Q: What does PBE give for Pb2S4O6(SO4) (C2, monoclinic)?
A: The formation energy per atom is -1.16 eV per atom.

Q: What does r2SCAN give for Co3SiH (I4/mcm, tetragonal) (remark: the magnetic order is undecided)?
A: The largest site-resolved magnetic moment is 0.93 μB, the magnetization is 0.57 T, the absolute spin polarisation at the Fermi level is 49 % and the energy gain of the FM state over the most stable alternative spin configuration is 4 meV per magnetic atom.

Task: estimate the r2SCAN result for Cu3Nb4O13 (P-1, triclinic).
Answer: cell volume per atom 14.1 Å3/atom

Q: What does r2SCAN+rVV10 give for Cs3As (Pm-3m)?
A: The formation energy per atom is -0.29 eV per atom.

Q: What does PBE give for sulfamide (O2N2H4S)?
A: The mass density is 1.64 g/cm^3 and the E_coh is 3.73 eV per atom.
Measurements on it find a density of 1.807 g/cm³.

Task: estimate the HSE06 result for infinite-layer SrFeO2.
Answer: cell volume per atom 13.8 Å3/atom
Experiment gives SrFeO2 (P4/mmm) a volume of 13.84 Å³/atom (diffraction).

Task: estimate the r2SCAN+rVV10 result for Cs2MgPdF6 (I4/mmm, tetragonal).
Answer: cell volume per atom 16.6 Å3/atom

Q: What does GW (G0W0 from r2SCAN) give for CsCaBi (P4/nmm, tetragonal) (start: r²SCAN)?
A: The theoretical electronic band gap is 2.07 eV.

Task: estimate the r2SCAN result for Li2Hg3Cd6S9 (P1, triclinic).
Answer: cell volume per atom 24.3 Å3/atom

Q: What does PBE give for MoAl (Pm-3m, cubic)?
A: The formation energy per atom is 0.10 eV per atom.

Q: What does r2SCAN give for Y2Zn3Bi4 (P63/mmc, hexagonal)?
A: The cell volume per atom is 29.1 Å3/atom.

Task: estimate the HSE06 result for Lu2MgZrO6 (P21/c, monoclinic).
Answer: cell volume per atom 11.9 Å3/atom

Q: What does HSE06 give for SrAl2P2 (P63/mmc, hexagonal)?
A: The theoretical electronic band gap is 0.68 eV.

Task: estimate the r2SCAN+U+rVV10 result for MnWI5 (Ama2, orthorhombic).
Answer: theoretical smallest direct gap 2.95 eV

Task: estimate the r2SCAN result for Pt3Ge (P4/mbm, tetragonal).
Answer: magnetic moment per atom 0.00 μ_B/atom

Q: What does HSE06 give for BaBe2N2 (Pmc21, orthorhombic)?
A: The theoretical smallest direct gap is 1.50 eV.

Task: estimate the r2SCAN+U result for Tl2MnO3 (P21/m, monoclinic).
Answer: formation energy per atom -1.29 eV per atom

Task: estimate the r2SCAN result for NaFe(CN2)2 (Pnnm, orthorhombic).
Answer: theoretical smallest direct gap 0.38 eV

Task: estimate the r2SCAN+U result for Ba3VO3(BO3) (P21/c, monoclinic).
Answer: formation energy per atom -2.94 eV per atom

Task: estimate the r2SCAN result for Ag2BeO2 (Ibam, orthorhombic).
Answer: magnetic moment per atom 0.00 μ_B/atom

Task: estimate the r2SCAN+rVV10 result for Sb2SeS (P3m1).
Answer: magnetic moment per atom 0.00 μ_B/atom

Task: estimate the PBE result for NaBiS2 (C2/c, monoclinic) (ISPIN = 1).
Answer: formation energy per atom -0.74 eV per atom

Q: What does r2SCAN give for NiPd3Zn (Cmmm, orthorhombic)?
A: The formation energy per atom is -0.23 eV per atom.

Task: estimate the r2SCAN+rVV10 result for Pb2Fe(CN)6 (P-3, trigonal).
Answer: magnetic moment per atom 0.00 μ_B/atom